Calculated properties

crystal  space group  system  theory  remark  result  experiment
SnPtS₄  -  two-dimensional structure, with the lattice vectors of SnPtSe₄  WC  -  valence band maximum below the vacuum level 6.28 eV  -
AgCuCr₂O₄  C2/m, monoclinic  -  DFT-LDA  doubtful  m_e* 0.91 m₀  -
ordered Ga₀.₆Al₀.₄As  R3m, rhombohedral  -  PET-OMat-S (machine-learned potential)  -  volume per atom 23.7 A^3/atom  -
InGaPAs  R3m  -  DFT (PBEsol)  -  volume per atom 24.1 A^3/atom  -
Cr5P4I4  P3m1  +3% biaxial strain in the (0001) plane  HSE06 hybrid DFT  -  magnetic moment 1.08 Bohr magnetons per atom  -
BaSrZr2O6  Amm2  +0.5% uniaxial strain along [001]  DFT (PBEsol)  -  m_e* 0.54 m₀  -
BaMnAu₂  P4/mmm, tetragonal  +0.5% equibiaxial strain in (110)  SevenNet-0 (machine-learned potential)  -  strain energy 0.216 meV per atom; mean in-plane stress (negative in compression) 0.284 GPa  -
Sn₂GeMgO₄  -  two-dimensional structure  DFT (PBEsol)  doubtful  valence band maximum below the vacuum level 4.64 eV  -
Y₂GaAlN₄  P3m1, trigonal  at 3 GPa  RPBE  -  calculated E_g (direct) 1.743 eV  -
NbSi₅C₃Ge₃  P3m1, trigonal  -  PET-OMat-S (machine-learned potential)  -  min. optical phonon freq. at Γ (imag. as negative) -86.50 1/cm  -
YSc₂GaN₄  Cm, monoclinic  at 12 GPa  PET-OMat-S+D3(BJ) (machine-learned potential)  -  volume per atom 11.0 A^3/atom  -
Ba₃SrZr₂Hf₂O₁₂  I4mm, tetragonal  -  DFT (PBE)  doubtful: it includes the strain energy of another functional's geometry  ΔH_f -3.43 eV atom⁻¹  -
Mg₃CuZn₂O₆  P3m1, trigonal  -  DFT (PBEsol)  doubtful  density of states within about 0.4 eV of the Fermi energy 0.236 states/eV per atom; spin polarisation in the vicinity of the Fermi level -34.65 %  -
YGa2  P6/mmm  -  DFT (PBE)  -  bulk modulus K 72 GPa  -
indium monotelluride  P6₃/mmc, hexagonal  -  DFT-LDA  -  volume per atom 33.4 A^3/atom  InTe (Fm-3m): volume 29.22 Å³/atom (diffraction)
ordered Ge₀.₅Si₂.₅N₄  Pm, monoclinic  ε_biax = -3% in the (010) plane, all other strains zero  GFN1-xTB (tight binding)  -  directionally averaged hole effective mass (harmonic mean) 1.717 m₀; strain energy 30.55 meV per atom; mean in-plane stress (negative in compression) -14.97 GPa  -
ordered MnSe₀.₅Te₀.₅  P2/m, monoclinic  -  rSCAN  -  magnetic moment 0.00 Bohr magnetons per atom  -
Cd2ZnSe3  P3m1  -  PET-OMAD-S (machine-learned potential)  -  volume per atom 26.2 A^3/atom  -
AlNb₂  P6₃/mmc, hexagonal  -  PW91  -  volume per atom 17.3 A^3/atom  -
MoWS4  P-6m2  +1% biaxial strain in the (0001) plane  DFT-LDA  -  strain energy 2.974 meV per atom; mean in-plane stress (negative in compression) 2.992 GPa  -
cesium bismuthide  Fm-3m, cubic  at 2 GPa  MACE-MPA-0+D3(BJ) (machine-learned potential)  -  volume per atom 43.0 A^3/atom  -
cubic ZrO2  Fm-3m  -  PET-OMAD-S (machine-learned potential)  -  min. optical phonon freq. at Γ (imag. as negative) 241.7 1/cm  -
CaRu₂P₂  I4/mmm, tetragonal  with the lattice vectors of CaFe₂P₂  DFT (PBEsol)  -  ⟨d_NN⟩ 2.394 Å; average nearest-neighbor distance at the 4-coordinate Ru site 2.260 Å  -
AuCoSn₂  P3m1, trigonal  -  optB88-vdW  doubtful: it includes the strain energy of another functional's geometry  ΔH_f -0.11 eV atom⁻¹  -
gallium arsenide  -  at 3 GPa  DFT-LDA  -  directionally averaged hole effective mass (harmonic mean) 0.101 m₀  GaAs (zinc blende, F-43m) at ambient pressure: hole mass 0.5 m_e
MoAl  Cmmm, orthorhombic  +3% uniaxial strain parallel to [100]  DFT (PBEsol)  -  density of states within about 0.2 eV of the Fermi energy 0.617 states/eV per atom; uniaxial stress (tension positive) 4.954 GPa  -
BaSrHfTiO₆  Pmmm, orthorhombic  -2% equibiaxial strain in (100)  DFT (PBEsol)  -  a 4.099 Å; lattice parameter b 5.574 Å; cell parameter along the c axis 5.577 Å; mass density 7.132 g/cm3; ⟨d_NN⟩ 2.127 Å; shortest Ba–neighbor distance in the first coordination shell 2.787 Å  -
HfWFe₂  Pmmm, orthorhombic  with the lattice vectors of HfWRu₂  WC  -  density of states within about 0.2 eV of the Fermi energy 1.032 states/eV per atom; average electron speed at the Fermi level 2.755 10⁵ m/s; spin polarisation in the vicinity of the Fermi level 25.02 %; largest local magnetic moment (spin contribution) 1.579 Bohr magnetons  -
Ge2SSe  -  sheet, +1.2% biaxial strain in its plane  revPBE  doubtful: it relaxed to a cell whose proportions differ from the given one's by over 8%  calculated band gap 1.84 eV  -
Fe2Ge3Si  Fmm2  -  DFT (PBE)  doubtful: it includes the strain energy of another functional's geometry  ΔH_f -0.03 eV atom⁻¹  -
ordered InSe₀.₅S₀.₅  P6₃mc, hexagonal  -  PBE+D3(BJ)  -  volume per atom 27.7 A^3/atom  -
InGaAl₂S₅O  P1, triclinic  ε_biax = +3% in the (001) plane, all other strains zero  DFT (PBEsol)  -  strain energy 16.19 meV per atom; mean in-plane stress (negative in compression) 4.305 GPa  -